DFT results

compound & symmetry & case & theory & result & lab value \\
\hline
cubic Cd$_{6}$SbO$_{8}$ & #225 & - & r²SCAN & formation energy -1.31 eV/atom & - \\
orthorhombic Mn$_{6}$FeCo$_{5}$(123) slab & #71 & - & r²SCAN & work function 4.50 eV & - \\
La2PdAl4Ge2 & I4/mmm & - & r²SCAN & phonon-limited resistivity at 300 K along the best direction in r2SCAN 33.51 μΩ cm & - \\
rhombohedral Pt$_{2}$Te$_{3}$(0001) slab & #166 & - & LDA & work function 4.73 eV & - \\
rhombohedral NaAsF$_{6}$ & #148 & - & the Bethe-Salpeter equation for an X-ray absorption spectrum (on r²SCAN's bands) & cross-section at the first peak of the F K edge by the Bethe-Salpeter equation 2.02 Mb & - \\
Ba2Cu6P3 & P-62m & - & r²SCAN+rVV10 & formation energy -0.52 eV/atom & - \\
cubic SrTiO3 & Pm-3m & (100) surface & r²SCAN & ionization potential 4.22 eV & SrTiO3 (cubic perovskite, Pm-3m): ionisation energy = 7.5 eV ((001) face, photoelectron spectroscopy) \\
Tb$_4$GeSi$_3$ & #25 & - & r²SCAN, with independent particles & film's extinction coefficient k at 365 nm 2.44; film's refractive index n at 365 nm 2.96 & - \\